DFT results

According to MACE-MPA-0 (machine-learned potential), Al6Ba4O12Te (#217) has a bulk modulus B of 82 GPa. According to PET-OMat-S (machine-learned potential), alpha-Ti has an average volume per atom of 17.3 A^3/atom. In experiments on Ti (P63/mmc), the volume is 17.64 Å³/atom (diffraction). At the SCAN level, V2CoNi2Si4 (P3m1) shows an average volume per atom of 13.3 A^3/atom. At the DFT-HSE06 level, AuHg4 intermetallic (#87) (remark: without LO-TO splitting) shows a maximum zone-center phonon frequency (no LO-TO splitting) of 102 cm^-1. At the SevenNet-0 (machine-learned potential) level, Ir3CuAl3 (R3m) shows a bulk modulus B of 198 GPa. According to RPA@r2SCAN, V2Ti2CN3 (#65) has a formation energy from the elements of -1.26 eV/atom. At the r2SCAN+D3(BJ) level, SbCl5 (P63/mmc) (at 0.5 GPa) shows a directionally averaged hole effective mass (harmonic mean) of 3.562 m_0. According to DFT-r2SCAN, Mn6NiBi2 intermetallic (#189) ((10-10) biaxial strain, ε∥ = -3%, ε⊥ = 0) has a mean nearest-neighbor separation of 2.558 angstrom, a distance from manganese to the closest atom in its first coordination shell of 2.436 angstrom and a maximum first-shell bond length around manganese of 2.534 angstrom. According to PET-OMat-S (machine-learned potential), Fe2Co2Ga intermetallic (#166) has a G_Hill of 75.28 GPa, a VRH Young's modulus of 196.0 GPa, a second-order elastic constant C11 of 313.5 GPa, a second-order elastic constant C12 of 108.1 GPa, a second-order elastic constant C13 of 80.63 GPa and a second-order elastic constant C33 of 319.7 GPa. At the DFT-r2SCAN level, ScNb4 (C2/m) shows a mean density of states in a window of roughly ±0.2 eV centred on EF of 1.249 states/eV per atom. At the vdW-DF level, Rb2CdPb intermetallic (#63) (remark: doubtful: it includes the strain energy of another functional's geometry) shows a formation energy from the elements of -0.30 eV/atom. According to DFT-r2SCAN, the potassium barium platinum oxide K2BaPtO4 (#119) (under biaxial strain of +2% in the (001) plane) has a mean density of states in a window of roughly ±0.2 eV centred on EF of 1.408 states/eV per atom, a strain energy Es of 7.519 meV/atom and an average in-plane stress (σxx + σyy)/2 (tensile > 0) of 3.352 GPa. According to DFT-HSE06, 9R-BaSiO3 (under biaxial strain of +1.5% in the (0001) plane) has an electron band mass of 0.39 m_0. According to PET-OMat-S (machine-learned potential), NbAlCo2 (Amm2) has a lowest ω_opt(Γ) (< 0 if imaginary) of 83.04 cm^-1. According to BEEF-vdW, Cd2LaPt intermetallic (#63) has a mean density of states in a window of roughly ±0.2 eV centred on EF of 0.462 states/eV per atom. At the DFT-r2SCAN level, Au2PbGeO4 (#23) shows a formation energy from the elements of -0.84 eV/atom. According to OFR2, WMnFeGa intermetallic (#216) has a mean density of states in a window of roughly ±0.2 eV centred on EF of 0.115 states/eV per atom. According to PET-OMAD-S (machine-learned potential), Ta8Li intermetallic (#139) has a lowest ω_opt(Γ) (< 0 if imaginary) of 64.70 cm^-1. At the DFT-r2SCAN level, the sodium silver hafnium telluride NaAg3HfTe4 (#215) (+0.8% axial strain in the [001] direction) shows an electron band mass of 1.94 m_0. According to DFT-HSE06, TaTiNb5Pd intermetallic (#71) has a mean density of states in a window of roughly ±0.2 eV centred on EF of 0.902 states/eV per atom. According to HSEsol, a nanosheet of tin hafnium sulfide Sn2HfS6 (in the unit cell of Sn2PtS6) has a theoretical VBM–CBM gap of 1.89 eV. At the DFT-PBEsol level, Cu2SiSe3 (#14) shows an average volume per atom of 20.1 A^3/atom. At the LDA+U level, the copper bismuth oxide CuBiO2 (#194) shows an electron band mass of 0.41 m_0. At the PBEsol+U level, TiScPbBaO6 (#216) shows a total magnetic moment per atom of 0.00 μB per atom.